{"formula": "Hf₃PbO₈", "sg": "P4̄3m", "xc": "r²SCANh", "theoretical smallest valence-to-conduction band gap at the same k-point [eV]": 3.681}
{"formula": "Cd2Zn4Se4STe", "sg": "P1", "case": "on the lattice of Mg2Zn4Se4STe", "xc": "HSE06", "theoretical smallest valence-to-conduction band gap at the same k-point [eV]": 2.274}
{"formula": "B4PAs2Sb", "sg": "Pmm2", "case": "+1% biaxial strain in the (100) plane, other dimensions held", "xc": "ωB97X", "theoretical smallest valence-to-conduction band gap at the same k-point [eV]": 6.009}
{"formula": "N", "sg": "Cmcm", "case": "+1.5% uniaxial strain along [010]", "xc": "HSE06+D3", "theoretical smallest valence-to-conduction band gap at the same k-point [eV]": 9.624, "E_strained − E_unstrained [meV/atom]": 0.010, "uniaxial stress (tension positive) [GPa]": 0.060, "measured": "N2 (Pa-3): optical gap 8.5 eV (film, 6 K, VUV absorption)"}
{"formula": "Mg₄ZnS₂Se₃", "sg": "Imm2", "case": "ε_biax = +0.75% in the (001) plane", "xc": "HSE06", "theoretical smallest valence-to-conduction band gap at the same k-point [eV]": 3.603}
{"formula": "Al₂O₃", "sg": "R3m", "case": "ε_biax = +2.4% in the (101̄0) plane", "xc": "M06-SX", "theoretical smallest valence-to-conduction band gap at the same k-point [eV]": 6.420, "measured": "unstrained Al2O3 (α (corundum), R-3c): band gap 9.0 eV (approximate value)"}
{"formula": "Na₃TaSe₂Po₂", "sg": "Fmm2", "xc": "mTASK", "theoretical smallest valence-to-conduction band gap at the same k-point [eV]": 1.578}
{"formula": "In4AlGaP2As4", "sg": "Cm", "case": "+1.5% biaxial strain in the (001) plane, other dimensions held", "xc": "HSE06", "theoretical smallest valence-to-conduction band gap at the same k-point [eV]": 0.724, "E_strained − E_unstrained [meV/atom]": 5.701, "avg. in-plane stress (+ = tension) [GPa]": 2.294}
{"formula": "CdAl₄P₄S", "sg": "R3m", "xc": "HSE06", "theoretical smallest valence-to-conduction band gap at the same k-point [eV]": 3.240}
{"formula": "FrBa₂F₅", "sg": "I4/mmm", "xc": "DD-r²SCANH", "theoretical smallest valence-to-conduction band gap at the same k-point [eV]": 10.50}
{"formula": "AlSiCN", "sg": "P3m1", "case": "(0001) biaxial strain, ε_∥ = +2.4%, ε_⊥ = 0", "xc": "HSE06", "theoretical smallest valence-to-conduction band gap at the same k-point [eV]": 5.033}
{"formula": "Ag₂SiSe₃", "sg": "P2₁/c", "case": "keeping the Ag₂SiS₃ lattice", "xc": "HSEsol+SOC", "theoretical smallest valence-to-conduction band gap at the same k-point [eV]": 1.814}
{"formula": "PbN₃Cl", "sg": "P2₁/m", "case": "uniaxial [001] strain of +1.6%", "xc": "r2SCAN", "theoretical smallest valence-to-conduction band gap at the same k-point [eV]": 3.265}
{"formula": "BaSrGe", "sg": "F4̄3m", "case": "keeping the BaSrSi lattice", "xc": "HSE12", "theoretical smallest valence-to-conduction band gap at the same k-point [eV]": 0.707}
{"formula": "MgHgSn₂P₄", "sg": "I4̄", "case": "uniaxial [001] strain of +0.8%", "xc": "WC", "theoretical smallest valence-to-conduction band gap at the same k-point [eV]": 0.494}
{"formula": "MgPb2S2Se", "sg": "Immm", "xc": "SCAN0", "theoretical smallest valence-to-conduction band gap at the same k-point [eV]": 2.694}
{"formula": "CaSiO₃", "sg": "P2₁2₁2₁", "xc": "r2SCAN", "theoretical smallest valence-to-conduction band gap at the same k-point [eV]": 5.676}
{"formula": "Sn5S2Se2Te", "sg": "R3m", "case": "+2.4% biaxial strain in the (10-10) plane", "xc": "HSE06", "remark": "doubtful: the cells may differ in a second way, such as a distortion that only some of them made, so their differences needn't come from the stated change", "theoretical smallest valence-to-conduction band gap at the same k-point [eV]": 0.332, "E_strained − E_unstrained [meV/atom]": 5.075}
{"formula": "Mg₂Cd₂STe₃", "sg": "Cm", "case": "at 0.5 GPa", "xc": "HSE06", "theoretical smallest valence-to-conduction band gap at the same k-point [eV]": 2.083}
{"formula": "BeCd₂ZnTe₄", "sg": "R3m", "xc": "PBE0", "theoretical smallest valence-to-conduction band gap at the same k-point [eV]": 2.538}
{"formula": "NaCdPO₄", "sg": "I4̄", "xc": "r²SCAN0", "theoretical smallest valence-to-conduction band gap at the same k-point [eV]": 6.538}
{"formula": "Cs₄AuCuAs₂", "sg": "C2/m", "case": "+1.5% uniaxial deformation along [100], cell otherwise fixed", "xc": "HSE06", "theoretical smallest valence-to-conduction band gap at the same k-point [eV]": 1.698}
{"formula": "beta-InSe", "sg": "P63/mmc", "case": "+1% uniaxial strain along [11-20]", "xc": "HSE06+D3", "theoretical smallest valence-to-conduction band gap at the same k-point [eV]": 1.195, "measured": "unstrained InSe (P63/mmc): band gap 1.34 eV (12 K, photoluminescence)"}
{"formula": "ZrOHI", "sg": "R3̄m", "case": "at 2 GPa", "xc": "rVV10", "theoretical smallest valence-to-conduction band gap at the same k-point [eV]": 2.171}